Computed values

Mo2Si4TaTi [Pmm2, no. 25], -1.2% equibiaxial strain in (100) / PBEsol / volume 14.5 Å³ per atom
CoHfNiSi3 [R3m, no. 160], +1% equibiaxial strain in (0001) / PBEsol / volume 14.5 Å³ per atom
β-tungstia [Pbcn, no. 60], at a pressure of 4 GPa / r2SCAN / volume 12.7 Å³ per atom [lab value: WO3 (P21/c) at ambient pressure: volume = 13.22 Å³/atom (diffraction)]
La2NiO6Sn [P4/mmm, no. 123] / MACE-MPA-0 (machine-learned potential) / volume 13.0 Å³ per atom
Cs2GeTe2 [Ibam, no. 72] / r2SCAN / volume 47.2 Å³ per atom
V5ReRu4 [P4/mmm] / optPBE-vdW / volume 13.7 Å³ per atom
ordered Ba0.5Sr0.5SnSe2 [P2/m, no. 10] / PBEsol / volume 29.8 Å³ per atom
Al2Co6Mg3Si [Immm, no. 71], at a pressure of 1.5 GPa / PET-OMat-S (machine-learned potential) / volume 12.1 Å³ per atom